With PBEsol, we obtain for InB3N4 (P-4m2) a formation energy from the elements of -0.58 eV atom⁻¹. With SevenNet-l3i5 (machine-learned potential), we obtain for Y2CN2O2 (P-3m1) a volume per atom of 14.3 A^3/atom. With optB88-vdW, we obtain for GaB3As3Sb (P3m1) a formation energy from the elements of 0.19 eV atom⁻¹. With PBEsol, we obtain for BiSbSiO5 (Cm) a volume per atom of 13.6 A^3/atom. Calculations on Pd2GeSi (Fm-3m) with RPA@r2SCAN yield a formation energy from the elements of -0.17 eV atom⁻¹. Calculations on Cs3AuF6 (cesium gold fluoride) (P-1) (pressurized to 4 GPa) with PET-OMat-S (machine-learned potential) yield a lowest optical phonon frequency at Γ (imaginary shown as negative) of 42.57 cm⁻¹. With PBEsol, we obtain for RbLiTeBr6 (P312) a formation energy from the elements of -1.10 eV atom⁻¹. With PBEsol, we obtain for ScKSeTe (R3m) a calculated band gap of 0.72 eV. Calculations on KBiTe2 (R3m) with LDA yield a formation energy from the elements of -0.60 eV atom⁻¹. With r²SCAN, we obtain for Ca2AgIn (P4/mmm) a ρλ product along [001] of 14.98 10⁻¹⁶ Ω m². Calculations on BaSrCdSb2 (barium strontium cadmium antimonide) (Cmc2_1) with HSE06 yield a formation energy from the elements of -1.04 eV atom⁻¹. Calculations on In3GaAl2N6 (indium gallium aluminum nitride) (P3m1) (+1.2% (0001) biaxial strain) with r²SCAN (remark: without LO-TO splitting) yield a highest optical phonon frequency at Γ of 796 cm⁻¹. With BEEF-vdW, we obtain for CaLiZrIn (F-43m) a DOS within ~0.2 eV of EF of 0.838 states/eV per atom, an average Fermi velocity of 2.219 10⁵ m/s, a Voigt–Reuss–Hill shear modulus of 28.71 GPa, a VRH-averaged elastic modulus E of 71.45 GPa, a c11 of 70.36 GPa and a c12 of 34.63 GPa. Calculations on MnIr3 intermetallic (P4/mmm) (+1.5% (110) biaxial strain) with PET-OMat-S (machine-learned potential) (remark: not the ground state) yield a volume per atom of 14.3 A^3/atom. With GAM, we obtain for NaAlS2 (sodium aluminum sulfide) (P-4m2) a Voigt–Reuss–Hill shear modulus of 13.58 GPa, a VRH-averaged elastic modulus E of 37.04 GPa, a c11 of 100.0 GPa, a c12 of 7.35 GPa and a c13 of 29.25 GPa. Calculations on AsPO2F6 (P-1) (pressurized to 2 GPa) with r2SCAN+rVV10 yield a calculated band gap of 5.78 eV. Calculations on MgScGa2 intermetallic (P4/mmm) with HSE06 (remark: doubtful) yield an average Fermi velocity of 9.678 10⁵ m/s. With optB86b-vdW, we obtain for HfTi2B6 (P6/mmm) (on the lattice of HfZr2B6) a DOS within ~0.2 eV of EF of 0.151 states/eV per atom. Experimentally, unstrained Mn2AlB2 (Cmmm) has a volume of 9.35 Å³/atom (diffraction). Calculations on Mn2AlB2 MAB phase (Cmmm) (-2% uniaxial strain along [100]) with PET-OMat-S (machine-learned potential) yield a volume per atom of 9.0 A^3/atom. With r2SCAN+SOC, we obtain for AuZn5 intermetallic (P-62m) (pressurized to 7.5 GPa) a calculated band gap of 0.00 eV. With r2SCAN+D3(BJ), we obtain for PSCl (P3m1) a volume per atom of 20.3 A^3/atom. With PBEsol, we obtain for Cs3RbO4 (cesium rubidium oxide) (C2) a mean high-frequency relative permittivity of 3.268 and a n_avg (long-wavelength limit, mean over directions) of 1.808. Calculations on Ba2SrO3 (barium strontium oxide) (Immm) with mBEEF yield a CBM effective mass of 0.54 m_e. Calculations on Sn3SbO4F3 (R3) with r2SCAN+rVV10 yield a formation energy from the elements of -1.80 eV atom⁻¹. Calculations on Sr2ScBiO6 (strontium scandium bismuth oxide) (R-3) with HSE06 yield a lowest optical phonon frequency at Γ (imaginary shown as negative) of -31.13 cm⁻¹. With r²SCAN, we obtain for ScSH (P-6m2) a lattice constant a of 3.505 Å, a c-axis length of 3.528 Å, a mass density of 3.452 g/cm³ and a nearest-neighbor distance averaged over all atoms of 2.244 Å. Calculations on Hg3K3Rb3Te2Se (Imm2) (pressurized to 2 GPa) with r2SCAN+SOC yield a volume per atom of 32.9 A^3/atom. Calculations on NbRu2Al (Fm-3m) (+1.6% uniaxial strain along [001], other dimensions held) with r²SCAN yield a calculated band gap of 0.00 eV. Calculations on ScNbO4 (scandium niobium oxide) (Cmc2_1) (+2.4% (001) biaxial strain, out-of-plane dimension fixed) with HSE06+BSE yield an Eb (lowest direct exciton) of 0.578 eV and a n_BSE(589 nm) of 2.277. With optPBE-vdW, we obtain for VKOBr3Cl (P1) (+0.75% (001) biaxial strain) a volume per atom of 27.1 A^3/atom. Calculations on Mo2NbIr intermetallic (P4_2/mmc) with r²SCAN yield a formation energy from the elements of -0.21 eV atom⁻¹. Calculations on Zr2P2O (C2/m) (-2% biaxial strain in the (100) plane) with r²SCAN yield a largest O–ligand distance in the first coordination shell of 2.133 Å and an out-of-plane strain ε⊥ for the (100) orientation of 1.321 %.